Computed values

According to r²SCAN, WZrS2Se2 in P3m1 (remark: doubtful: it includes the strain energy of another functional's geometry) has a formation enthalpy of -1.04 eV per atom.
At the HSE level, Al4As3Sb in R3m shows a formation enthalpy of -0.51 eV per atom.
At the SevenNet-0 (machine-learned potential) level, RbLiZnSe2 in I-4m2 (remark: without LO-TO splitting) shows a highest Γ-point phonon frequency of 298 cm⁻¹.
According to r2SCAN+rVV10, Mg4Mn4Si3Ge in I4mm (+1.5% [110] uniaxial strain) (remark: not the ground state; doubtful: the cells may be in different spin or electronic states, so their differences needn't come from the stated change) has an atomic volume of 16.2 Å³ per atom.
According to GGA-PBEsol, YGa in Cmcm has an atomic volume of 23.2 Å³ per atom. Experimentally, it has a volume of 23.79 Å³/atom (diffraction).
At the RPA@r2SCAN level, MgTaRh2 in I4/mmm shows a formation enthalpy of -0.58 eV per atom.
According to revM06, RbLi2YCl6 in R-3 (at 4 GPa) has a calculated E_gap of 8.53 eV.
According to r2SCANh, Na3GaP2O8 in C2/m has a calculated E_gap of 5.83 eV.
At the LDA level, Pd4Te3Se5 in P3m1 shows a calculated E_gap of 0.00 eV.
At the HSE level, MnCu4In in F-43m shows a mean density of states in a window of roughly ±0.2 eV centred on E_F of 0.310 states/eV per atom, a spin polarisation near the Fermi level of 13.53 % and a maximum local spin moment of 4.553 Bohr magnetons. Experiment gives MnCu4In (P63mc) an ordered moment of 4.5 μB (for Mn, at 22 K, by neutron diffraction).
At the LDA level, Ba5AsP7 in Cm shows an average electron effective mass of 0.39 mₑ.
According to MACE-MPA-0 (machine-learned potential), IrGe in P213 has an atomic volume of 14.7 Å³ per atom. In the lab, IrGe (Pnma) shows a volume of 15.37 Å³/atom (diffraction).
At the GGA-PBEsol level, NiCu2Al3 in P-3m1 shows a lowest optical phonon frequency at Γ (imaginary shown as negative) of 113.3 cm⁻¹, a phonon-induced electrical resistivity parallel to the basal plane at 300 K of 6.906 uOhm cm, a c-axis electron-phonon resistivity at 300 K of 7.579 uOhm cm, an electron-phonon mass enhancement parameter λ of 0.259 and a mean free path of electrons at 300 K of 20.59 nm.
At the GGA-PBEsol level, Sr2Ca2As2S in I4/mmm shows a formation enthalpy of -1.30 eV per atom.
According to PET-OMAD-S (machine-learned potential), MgAg2Te2 in P-3m1 has a formation enthalpy of -0.32 eV per atom.
According to RPA@r2SCAN, NiCu in Pm-3m has a formation enthalpy of 0.11 eV per atom.
At the PET-OMat-S+D3(BJ) (machine-learned potential) level, Bi2H2ClI3 in P3m1 (remark: without LO-TO splitting) shows a highest Γ-point phonon frequency of 745 cm⁻¹.
According to HSE, MgZn2In2Se6 in P1 has a calculated E_gap of 1.94 eV.
According to rev-vdW-DF2, SrPdTe in P-6m2 (remark: without LO-TO splitting) has a highest Γ-point phonon frequency of 162 cm⁻¹.
According to r2SCAN+D3(BJ), In2OTe2 in I41md has a formation enthalpy of -0.56 eV per atom.
At the PET-MAD-S 1.6 (machine-learned potential) level, Sc4Se5S in Pm shows an atomic volume of 24.3 Å³ per atom.
According to r²SCAN, AuCuIn4 in I422 has a phonon-induced electrical resistivity parallel to the basal plane at 300 K of 11.90 uOhm cm, a c-axis electron-phonon resistivity at 300 K of 10.40 uOhm cm, an electron-phonon mass enhancement parameter λ of 0.623 and a mean free path of electrons at 300 K of 9.076 nm.
According to mBJ, CaZn4Se4Te in Imm2 (sheared by +4.5% between the [100] and [010] axes) has a calculated E_gap of 2.33 eV.
At the PBEsol+DMFT level, Cr2O in P-3m1 (remark: not the ground state) shows a maximum long-time d-shell magnetic moment in the paramagnetic phase of 0.825 Bohr magnetons, an instantaneous d-shell moment (maximum over sites) of 2.185 Bohr magnetons and an effective mass enhancement of 1.906.
According to SevenNet-0 (machine-learned potential), ZnZrPbO5 in P-1 has a formation enthalpy of -1.87 eV per atom.
At the GGA-PBEsol level, TiRh7 in Fm-3m shows an intrinsic resistivity at 300 K of 7.9 uOhm cm.
According to GGA-PBEsol, CsKSe in F-43m (remark: without LO-TO splitting) has a highest Γ-point phonon frequency of 101 cm⁻¹.
At the HSE level, BaMgAl in I4/mmm (+2% [110] uniaxial strain, lateral dimensions fixed) shows a lowest optical phonon frequency at Γ (imaginary shown as negative) of 67.25 cm⁻¹.
At the HSE level, TaPd2 in Immm (+3.6% biaxial strain in the (001) plane, other dimensions held) shows a calculated E_gap of 0.00 eV.
According to HSE, Ca4Co4BCSi2 in C2/m has a mean density of states in a window of roughly ±0.4 eV centred on E_F of 0.318 states/eV per atom and a Γ-point frequency of the computational cell's topmost phonon branch of 938.1 cm⁻¹.
According to GGA-PBEsol, TaRuNi4 in F-43m has a spin polarisation near the Fermi level of -0.02 %, a G_H of 129.4 GPa, a Young's modulus (Voigt–Reuss–Hill average) of 334.2 GPa, an elastic modulus C11 of 431.3 GPa, an elastic modulus C12 of 185.6 GPa and an elastic modulus C44 of 133.9 GPa.
According to rMS-RPBEl, Ga4NP2As in R3m has an atomic volume of 19.0 Å³ per atom.